## CuAu-ordered GaAlAs₂
PET-OMat-S (machine-learned potential) results
orientation-averaged phonon thermal conductivity at 300 K: 33.49 W/mK
phonon thermal conductivity perpendicular to the c-axis at 300 K: 34.42 W/mK
lattice thermal conductivity in the c direction at 300 K: 31.61 W/mK
average lattice thermal conductivity of the isotopically pure crystal at 300 K: 34.00 W/mK
observed: Al0.5Ga0.5As (alloy, F-43m): thermal conductivity = 11 W/(m K) (alloy)

## AgCd2GaS4 (space group Pmn21)
MACE-MPA-0 (machine-learned potential) results
volume: 24.3 A^3/atom
observed: volume = 23.30 Å³/atom (293 K, diffraction)

## L12 TiPt₃, under 12 GPa
DFT (LDA) results
remark: without LO-TO splitting
highest optical phonon frequency at Γ: 209 cm-1

## CrMn₂Ga (space group Fm3̄m, no. 225), biaxially strained by -1.2% in the (001) plane
DFT (r2SCAN) results
remark: doubtful: the run may have ended in a false, metastable or unconverged electronic or spin state; without LO-TO splitting
highest optical phonon frequency at Γ: 253 cm-1